r²SCAN gives InGaN2 (#115) a calculated Eg of 0.7 eV. Experimentally, In0.5Ga0.5N (alloy, wurtzite, P63mc) has a band gap of 1.75 eV (film, 295 K, optical absorption).
rev-vdW-DF2 gives ScAlN2 (#156) a calculated Eg of 3.1 eV.